Computed values

As measured, Pd (Fm-3m) has a volume of 14.75 Å³/atom (diffraction).
Q: What does LAK give for face-centered cubic Pd?
A: The atomic volume is 16.4 Å^3/atom.

In the lab, unstrained Si2N2O (Cmc21) shows a volume of 11.76 Å³/atom (diffraction).
Task: estimate the PBEsol+D3(BJ) result for sinoite (Si₂N₂O) (+2% uniaxial strain along [001]).
Answer: atomic volume 11.8 Å^3/atom

Experiment gives unstrained BaGeF6 (R-3m) a volume of 13.63 Å³/atom (diffraction).
Task: estimate the WC result for BaGeF6 [R-3m] (+0.8% biaxial strain in the (0001) plane).
Answer: atomic volume 14.0 Å^3/atom

Experimentally, NaS (R-3m) has a volume of 26.23 Å³/atom (diffraction).
Task: estimate the WC result for NaS [Pm-3m].
Answer: atomic volume 19.2 Å^3/atom

Task: estimate the MACE-MPA-0+D3(BJ) (machine-learned potential) result for Y₂Bi₂Se₃Te₃ [Cm] (-4.5% biaxial strain in the (100) plane).
Answer: atomic volume 28.9 Å^3/atom

Q: What does PBEsol give for NbPbS₂ [P6₃/mmc]?
A: The atomic volume is 21.3 Å^3/atom.

Task: estimate the PET-OMat-S (machine-learned potential) result for Cs₂CoO₂ [I4/mmm].
Answer: atomic volume 27.9 Å^3/atom

Task: estimate the r2SCAN result for HfTa2NbSi4 [Pmm2].
Answer: atomic volume 16.3 Å^3/atom